Computed values

Calculations on monoclinic ordered PbSe₀.₈Te₀.₂ (C2/m) with HISS yield a volume per atom of 30.1 Å³/atom.

Calculations on rhombohedral Lu2 N1 O1 (R3̄m) with BEEF-vdW yield a volume per atom of 13.4 Å³/atom.

With r2SCAN meta-GGA, we obtain for monoclinic Ag1 Au2 Sr1 Zn2 (C2/m) a volume per atom of 20.6 Å³/atom.

Measurements on Mn (I-43m) find a volume of 12.20 Å³/atom (diffraction). Calculations on rhombohedral Mn (R3̄m) with PET-OMAD-S (machine-learned potential) yield a volume per atom of 10.3 Å³/atom.

With r2SCAN meta-GGA, we obtain for tetragonal ordered Ta₀.₇₅Nb₀.₂₅W₀.₅Mo₀.₅ (I4mm) a volume per atom of 16.7 Å³/atom.

With DFT (PBEsol), we obtain for hexagonal Au4 Sn1 Y1 (P6/mmm) a volume per atom of 20.1 Å³/atom.

In the lab, unstrained NbIr (P4/mmm) shows a volume of 15.66 Å³/atom (diffraction). With OFR2, we obtain for CuAu-type NbIr (uniaxial [100] strain of -1%) a volume per atom of 15.6 Å³/atom.

In the lab, Hg1 O1 (Imm2) shows a volume of 16.13 Å³/atom (diffraction). With PET-OMat-S (machine-learned potential), we obtain for hexagonal Hg1 O1 (P6₃mc) a volume per atom of 18.7 Å³/atom.